Computed values

At the r2SCAN+SOC level, Y3CuPbS7 (P6_3, no. 173) (remark: doubtful: it includes the strain energy of another functional's geometry) shows a formation energy per atom of -1.58 eV/atom.
At the LDA level, Rb2CsKAg4S4 (C2/m, no. 12) (+2% biaxial strain in the (100) plane) shows a calculated band-gap energy of 0.33 eV.
According to PET-OMat-S (machine-learned potential), SiGe (R-3m, no. 166) (+1% biaxial strain in the (11-20) plane) (remark: without LO-TO splitting) has a highest-frequency Γ mode without LO–TO splitting of 468 cm-1. Experiment gives Si0.5Ge0.5 (diamond-type random alloy, Fd-3m) a highest zone-centre phonon of 490 cm⁻¹ (film, 300 K, Raman scattering).
According to r2SCAN+D3(BJ)-ATM, infinite-layer SrCuO2 (P4/mmm, no. 123) has a formation energy per atom of -1.96 eV/atom.
At the MACE-MPA-0 (machine-learned potential) level, SrSi4O9 (C2, no. 5) shows a mean atomic volume of 11.3 Å^3/atom.
At the sX-LDA level, MgCd2ZnO4 (R3m, no. 160) shows a calculated smallest direct gap of 1.383 eV.
At the r2SCAN+SOC level, Ta4PdPt5 (Amm2) shows an average DOS within approximately ±0.4 eV of the Fermi level of 0.573 states/eV per atom and an energy relative to the composition-weighted average of Ta2Pd3 and Ta2Pt3 in their I4/mmm forms of -19.78 meV per atom.
According to LAK, TaNi2 (P6/mmm) has a formation energy per atom of -0.04 eV/atom.